- Mo5Ni2 (C2/m, monoclinic): HISS calculated electronic band gap 0.00 eV
- B2 CoAl (Pm-3m): EAM (force field) average volume per atom 10.9 A^3/atom
- RuAg2Cu3 (P3m1, trigonal), (0001) biaxial strain, ε = +2.4%: vdW-DF-C09 (remark: doubtful) largest atomic spin magnetic moment 0.554 μ_B
- Be8CoIrAl2 (P-4m2), -0.5% uniaxial strain along [100]: hybrid DFT (HSE06) (remark: doubtful: the k-points may have missed a band edge, or a crossing of bands) calculated minimum vertical band gap 0.986 eV
- sodium manganese dioxide (P-1, triclinic), at the lattice parameters of AgMnO2: PBEsol+SOC net magnetization 0.00 Bohr magnetons per atom
- ZnCoSe2 (P-4m2): hybrid DFT (HSE06) largest atomic spin magnetic moment 2.523 μ_B
- PdPb (Pnma): DFT-PBEsol average volume per atom 20.6 A^3/atom
- Pd8Ga6SnGe (R3, rhombohedral), (0001) biaxial strain, ε = +1%: DFT (r2SCAN) cell length a 7.082 Å, unit-cell edge length c 17.14 Å, mass per unit volume 9.780 g/cm3, mean nearest-neighbour distance 2.567 Å, shortest Pd nearest-neighbour distance 2.540 Å, strain perpendicular to the (0001) plane -0.908 %
- MgRuCuZn (Pmmm, orthorhombic), (001) biaxial strain, ε = +1.2%: WC average volume per atom 13.8 A^3/atom
- HfWCN (P3m1, trigonal): MACE-MPA-0 (machine-learned potential) average volume per atom 11.6 A^3/atom
- CuBiSb (I4mm): sX-LDA calculated electronic band gap 0.00 eV
- Ag2HgSiS2Se2 (Fmm2, orthorhombic): r2SCAN+D3(BJ) ΔH_f -0.38 eV atom⁻¹
- FeCoPd6 (P4/mmm, tetragonal), under 2.5 GPa pressure: EAM (force field) average volume per atom 13.8 A^3/atom
- Fe5Ni4Si3 (C2/m, monoclinic): SevenNet-0 (machine-learned potential) (remark: doubtful: it relaxed to a cell whose proportions differ from the given one's by over 8%) ΔH_f -0.35 eV atom⁻¹
- BaLaCuS2Se (Cmcm, orthorhombic), (100) biaxial strain, ε = +3%: hybrid DFT (HSE06) calculated minimum vertical band gap 2.143 eV
- LiLuF4 (P2/c): AM05 calculated electronic band gap 7.13 eV [expt.: LiLuF4 (scheelite, I41/a): band gap = 10.4 eV (single crystal)]
- ScV2 (P6/mmm, hexagonal), (0001) biaxial strain, ε = +2%: DFT (LDA) average volume per atom 15.7 A^3/atom
- iron palladium (Pmma, orthorhombic): DFT-PBEsol net magnetization 1.60 Bohr magnetons per atom [expt.: Fe0.5Pd0.5 (alloy, Fm-3m): saturation moment per atom = 1.604 μB]
- LiYTi2O6 (R3, rhombohedral), uniaxial strain ∥ [11-20]: +0.5%: PBEsol0 calculated electronic band gap 5.54 eV
- TaRhCoHg (I-4m2): SevenNet-0 (machine-learned potential) (remark: doubtful: it relaxed to a cell whose proportions differ from the given one's by over 8%) compression modulus 206 GPa
- Fe6Co2PdNi (P4mm, tetragonal): WC net magnetization 2.03 Bohr magnetons per atom
- HfAuCuIn (F-43m, cubic), at the lattice parameters of HfPdCuIn: PBEsol+SOC DOS within ~0.2 eV of E_F 0.331 states/eV per atom
- nickel germanide (P63/mmc, hexagonal): DFT-PBEsol DOS within ~0.2 eV of E_F 0.473 states/eV per atom, mean magnitude of the group velocity on the Fermi surface 6.808 10⁵ m/s
- Ag4SeF2 (P2/m, monoclinic): MS-B86bl DOS within ~0.2 eV of E_F 0.132 states/eV per atom